Calculated properties

LDA gives the (110) surface plane of tetragonal CrMoB2 in I4_1md, tetragonal (ISPIN = 1) a surface formation energy of 3.33 J m⁻². r2SCAN predicts that orthorhombic Co5Cr2W2TiGe5 in Imm2, orthorhombic has a cell volume per atom of 14.4 Å3/atom. r2SCAN gives Cu in dilute solid solution in cubic Zr3MgN in Pm-3m, cubic an E_sol(Cu) of 0.11 eV, a heat of solution of copper at its solubility limit of 0.71 eV, a Cu-induced volume change per dopant atom of -6.6 Å³ and a solution enthalpy difference (at saturation minus from the element) of 0.60 eV. PBEsol gives rhombohedral Zn8Zr2Sr2Na in R3m, rhombohedral a net magnetization of 0.00 μ_B/atom. r2SCAN+rVV10 gives orthorhombic InBrF2 in Imma, orthorhombic an E_f of -2.12 eV per atom. r2SCAN+U predicts that monoclinic BiLaO3 in C2/m, monoclinic has an incompressibility of 63 GPa. r2SCAN gives orthorhombic LaLuB2O6 in Pmc2_1, orthorhombic an incompressibility of 144 GPa. r2SCANh predicts that triclinic ReTa5La3Rb3O21 in P1, triclinic has a computed band gap including spin-orbit coupling of 1.72 eV, a theoretical density of 6.95 g cm⁻³ and an energy relative to competing phases of 24 meV/atom. r2SCAN gives triclinic Rh7Ta4Hf2Sb7 in P1, triclinic a net magnetization of 0.00 μ_B/atom. r2SCAN gives triclinic Hf9N10H2 in P-1, triclinic a cell volume per atom of 11.2 Å3/atom. BEEF-vdW, on RPBE's structures predicts that the (001) surface plane of orthorhombic Al7Ga5Mo16B16 in Cmm2, orthorhombic has a BEEF-vdW adsorption energy of CO of -0.35 eV. r2SCAN gives an interstitial hydrogen atom (H_i) in tetragonal RhNi2Fe in P4/mmm, tetragonal a H binding energy (one added atom) of 0.06 eV, a relaxation volume Ω_rel of an interstitial hydrogen atom of 2.4 Å³, a total magnetic moment of the cell with one extra H atom relative to the pristine cell of 0.29 μ_B and a net magnetic moment reduction caused by one added H atom of -0.29 μ_B. r2SCAN with the RPA's correction predicts that a neutral vacancy on the oxygen sublattice (V_O) in rhombohedral NiLaO3 has a RPA-corrected E_f(V_O) of 2.29 eV. r2SCAN gives AgCu2VO4 in C2/c a computed energy gap of 0.91 eV. r2SCAN+rVV10 predicts that monoclinic CsC8Bi3 in P2_1/m, monoclinic has a shear modulus of 34 GPa and an elastic modulus of 85 GPa. r2SCAN+rVV10 predicts that monoclinic VInTe2O8 in P2_1/c, monoclinic has a cell volume per atom of 13.9 Å3/atom. Experimentally, it has a volume of 14.09 Å³/atom (200 K, diffraction).